DFT results

According to DFT (r2SCAN), ordered Mg<sub>0.8</sub>Zn<sub>0.2</sub>O [I4/m] (+1% biaxial strain in the (100) plane) has a unit-cell edge length c of 4.251 Å, a D<sub>calc</sub> of 4.255 g/cm3, a mean nearest-neighbour distance of 2.088 Å, a shortest Zn nearest-neighbour distance of 2.124 Å, a maximum first-shell bond length around zinc of 2.163 Å and a relative change in the (100) interplanar spacing of -0.648 %. According to hybrid DFT (HSE06), InFeF<sub>6</sub> [P-1] has a unit-cell edge length c of 5.599 Å, a D<sub>calc</sub> of 3.948 g/cm3 and a mean nearest-neighbour distance of 1.950 Å. According to DFT (r2SCAN), β-CuCNS [P6<sub>3</sub>mc] (-1% biaxial strain in the (10-10) plane) has a unit-cell edge length c of 10.80 Å, a D<sub>calc</sub> of 3.000 g/cm3, a mean nearest-neighbour distance of 1.465 Å, a shortest Cu nearest-neighbour distance of 1.877 Å, a maximum first-shell bond length around copper of 1.877 Å and a relative change in the (10-10) interplanar spacing of 1.235 %. In experiments on unstrained CuCNS (P63mc), a = 3.85, c = 10.938 Å. In experiments on unstrained CuCNS (phase not stated), the density is 2843 kg/m³ (298 K). According to rVV10, ZnN<sub>2</sub>F<sub>2</sub> [C2/m] (at 0.5 GPa) (remark: doubtful) has a unit-cell edge length c of 7.706 Å. According to DFT (r2SCAN), CaCuF<sub>6</sub> [R-3] (-0.8% biaxial strain in the (0001) plane) has a unit-cell edge length c of 14.28 Å, a D<sub>calc</sub> of 3.540 g/cm3, a mean nearest-neighbour distance of 1.875 Å, a shortest Cu nearest-neighbour distance of 1.817 Å, a maximum first-shell bond length around copper of 1.817 Å and a relative change in the (0001) interplanar spacing of 0.577 %. At the DFT (r2SCAN) level, Nb2GaC MAX phase [P63/mmc] (+2.4% biaxial strain in the (10-10) plane) shows a unit-cell edge length c of 13.88 Å, a D<sub>calc</sub> of 7.463 g/cm3, a mean nearest-neighbour distance of 2.350 Å, a shortest Nb nearest-neighbour distance of 2.175 Å, a maximum first-shell bond length around niobium of 2.211 Å and a relative change in the (10-10) interplanar spacing of -1.728 %. In the lab, unstrained Nb2GaC (P63/mmc) shows a = 3.13, c = 13.56 Å and a density of 7.73 g/cm³ (theoretical density from lattice parameters). According to DFT (r2SCAN), B6P2AsSb3 [P3m1] (-2.4% biaxial strain in the (10-10) plane) has a unit-cell edge length c of 16.91 Å, a D<sub>calc</sub> of 5.388 g/cm3, a mean nearest-neighbour distance of 2.049 Å, a shortest B nearest-neighbour distance of 1.923 Å, a maximum first-shell bond length around boron of 2.246 Å and a relative change in the (10-10) interplanar spacing of 0.747 %. According to hybrid DFT (HSE06), InAl3SbAs3 [P3m1] (-3% biaxial strain in the (10-10) plane) has a unit-cell edge length c of 13.30 Å, a D<sub>calc</sub> of 4.543 g/cm3, a mean nearest-neighbour distance of 2.461 Å, a shortest Al nearest-neighbour distance of 2.417 Å, a maximum first-shell bond length around aluminum of 2.588 Å and a relative change in the (10-10) interplanar spacing of 2.102 %.